Computed values

DFT (PBE) run on tetragonal HfZr2O6 (I4/mmm) finished: computed band gap = 3.38 eV
DFT (PBE) run on RuCoNi2Si8 (Cm), +1.8% shear strain between [100] and [010] finished: D(E) averaged from about 0.4 eV below to about 0.4 eV above EF = 0.290 states/eV per atom, strain energy per atom = 0.587 meV/atom, shear stress = 0.771 GPa
DFT (PBE) run on In2SeS, sheet (remark: doubtful) finished: ionization energy = 6.25 eV
GLLB-SC run on hexagonal HgZnS2 (P6_3mc), +2.4% uniaxial strain along [11-20] finished: computed minimum direct band gap = 1.198 eV
MACE-MPA-0 (machine-learned potential) run on tetragonal Pb2HfTiO6 (P4/mmm), at 8 GPa finished: cell volume per atom = 12.9 Å^3/atom
DFT (PBEsol) run on wurtzite lithium iodide, -0.75% biaxial strain in the (0001) plane finished: lattice constant a = 4.462 Å, unit-cell edge length c = 7.321 Å, volumetric mass density = 3.522 g cm⁻³, mean NN distance = 2.734 Å, shortest I–neighbor distance in the first coordination shell = 2.734 Å, distance from iodine to the furthest atom in its first coordination sphere = 2.744 Å [experiment: LiI (P63mc): a = 4.514, c = 7.311 Å (film, X-ray diffraction); unstrained LiI (Fm-3m): density = 4.061 g/cm³ (single crystal, 298 K)]
GFN1-xTB (tight binding) run on hexagonal vanadium(III) nitride (P6_3/mmc), -0.5% biaxial strain in the (0001) plane finished: strain energy per atom = -0.294 meV/atom, average in-plane normal stress (+ tensile, − compressive) = -1.678 GPa
DFT (LDA) run on orthorhombic TaNbSiGe (Pmm2), at 1.5 GPa finished: D(E) averaged from about 0.2 eV below to about 0.2 eV above EF = 0.379 states/eV per atom
PBE+D3 run on rhombohedral Zn2STe (R3m), -1.6% biaxial strain in the (0001) plane (remark: doubtful: the gap is so narrow that the bands may be inverted) finished: CBM effective mass = 0.09 m0
PET-MAD-S 1.6 (machine-learned potential) run on B3V3N8 (P-6), -4.5% uniaxial strain along [1-100], other dimensions held finished: strain energy per atom = 21.23 meV/atom, uniaxial stress (tension positive) = -15.36 GPa
WC run on trigonal Li2AgHF2 (P-3m1), -3% biaxial strain in the (0001) plane finished: strain energy per atom = 7.439 meV/atom, average in-plane normal stress (+ tensile, − compressive) = -4.180 GPa
BLYP run on orthorhombic Cu6SnSb (Pmm2) (remark: doubtful: it relaxed to a cell whose proportions differ from the given one's by over 8%) finished: formation energy from the elements = 0.16 eV atom⁻¹